ScSi on GaP(110) was studied in r2SCAN with HSE06 band edges (remark: this method failed a lab check: a barrier's change between two contacts on one III–V crystal; this method failed a lab check: a barrier's change between two nitrides or other such compounds on Si or Ge), where its electron barrier equals 0.625 eV and its hole barrier equals 1.61 eV. 4H SiC(11$\bar{2}$0) on an α-B$_6$O(01$\bar{1}$2) substrate was studied in r2SCAN+rVV10 with HSE06 band edges, where its valence offset (film less substrate) equals -0.0481 eV and its conduction offset (film less substrate) equals 0.290 eV. Within r2SCAN+rVV10, F-43m ZnS(111)A on P-3m1 HfS2(0001) is found to have a shortest distance across of 2.56 Å. the hexagonal Co(0001)/hexagonal ZnO(0001)B interface, lattice match 2 was studied in r2SCAN+rVV10, where its shortest distance across equals 2.00 Å and its interface dipole equals -0.169 eV. Within r2SCAN+rVV10, the fluorite CaF$_2$(110)/cubic LaAlO$_3$(110) interface is found to have a work of separation of 1.18 J/m², a shortest distance across of 2.22 Å and an interface dipole of -1.47 eV. Within r2SCAN+rVV10 with HSE06 band edges, an In2Se3-oct/TeO$_2$ heterobilayer is found to have an electron barrier from the lower sheet into the upper of -2.43 eV. Within r2SCAN+rVV10, the fcc Pt(111)/cubic GaSb(111)A interface, lattice match 3 is found to have a shortest distance across of 2.49 Å and an interface dipole of 1.66 eV. theta-copper dialuminide was studied in r2SCAN meta-GGA, where its shear modulus equals 43 GPa and its Young's modulus equals 114 GPa. When CuAl2 (I4/mcm) is measured, the shear modulus is 41.4 GPa (4.2 K, ultrasonic pulse-echo) and the Young's modulus is 105 GPa (body-centred tetragonal). Within r2SCAN+rVV10, the body-centered tetragonal In(110)/monoclinic Al$_2$Ge$_2$O$_7$(110) interface (remark: this method failed a lab check: work of separation) is found to have a work of separation of 1.18 J/m². the interface of GaAs$_{1-x}$Sb$_x$ (x = 0.875) with AlAs on a (110) In$_{0.425}$Ga$_{0.575}$As substrate was studied in HSE06 with spin–orbit coupling, where its electron barrier from the first layer into the second equals 0.0866 eV, its hole barrier from the first layer into the second equals 1.38 eV, its calculated first layer's gap equals 0.378 eV and its calculated second layer's gap equals 1.85 eV. PrPt4Ga (space group P-6m2) was studied in r2SCAN meta-GGA (remark: 4f moments left out), where its magnetic moment equals 0.00 μB per atom. the fcc Ag(100)/rhombohedral Ni$_3$Se$_2$(10$\bar{1}$1) interface was studied in r2SCAN+rVV10, where its work of separation equals 1.45 J/m², its shortest distance across equals 2.71 Å and its contact potential equals -0.274 eV. Within DD-RSH-CAM with spin-orbit coupling, LaY$_2$BiTa$_2$O$_{12}$ (space group P2/c) is found to have a calculated band gap of 4.27 eV. Within r2SCAN+rVV10 with HSE06 band edges, P6/mmm LaCu2(0001) on P63mc AlN(11-20), fit 2 (remark: this method failed a lab check: a barrier's change between two metals on one substrate) is found to have an electron barrier of 2.65 eV and a hole barrier of 3.00 eV. The (120) surface of MgIn2SnN4 (space group Pmn21) was studied in r2SCAN meta-GGA, where its surface energy equals 1.58 J/m². the rhombohedral B(11$\bar{2}$0)/cubic TiNiSn(110) interface was studied in r2SCAN+rVV10, where its work of separation equals 2.82 J/m², its shortest distance across equals 2.03 Å and its interface dipole equals 0.122 eV. Ti$_2$GaN MAX phase was studied in r2SCAN meta-GGA, where its volume equals 12.9 Å³ per atom. intermetallic PaNi$_2$OsBe$_2$ (space group Cmmm) was studied in DFT-LDA, where its density equals 12.60 g/cm³, its energy above competing phases equals 24 meV/atom and its states at Fermi level equals 0.51 per eV per atom. Within r2SCAN+rVV10, the cubic LiBr(100)/kesterite Cu$_2$ZnSnS$_4$(001) interface, lattice match 2 is found to have a work of separation of 0.524 J/m², a shortest distance across of 2.57 Å and an interface dipole of -0.855 eV. the fcc Au(110)/cubic ScF$_3$(110) interface, lattice match 2 was studied in r2SCAN+rVV10 (remark: this method failed a lab check: work of separation), where its work of separation equals 0.329 J/m². ordered K$_{0.5}$Li$_{0.5}$Si$_2$N$_3$ (space group Cm) was studied in r2SCAN meta-GGA, where its formation energy equals -1.17 eV per atom. Within r2SCAN+rVV10, P21/m Ta2Se3(10-1) on Fm-3m CaO(100) (remark: this method failed a lab check: work of separation) is found to have a work of separation of 0.504 J/m². the L12 VIr$_3$(110)/hexagonal NbSi$_2$(10$\bar{1}$0) interface was studied in r2SCAN+rVV10, where its work of separation equals 6.64 J/m², its shortest distance across equals 2.43 Å and its contact potential equals 0.0565 eV. Within HSE06 with spin–orbit coupling, the interface of GaAs with In$_x$Al$_{1-x}$P (x = 0.5) on a (001) GaAs substrate is found to have an electron barrier from the first layer into the second of 0.136 eV, a hole barrier from the first layer into the second of 0.759 eV, a calculated first layer's gap of 1.30 eV and a calculated second layer's gap of 2.20 eV. Measurements on the interface of GaAs with In0.5Al0.5P find a conduction band offset of 0.31 eV (In0.5Al0.5P's edge is the higher) and a valence band offset of 0.62 eV (GaAs's edge is the higher).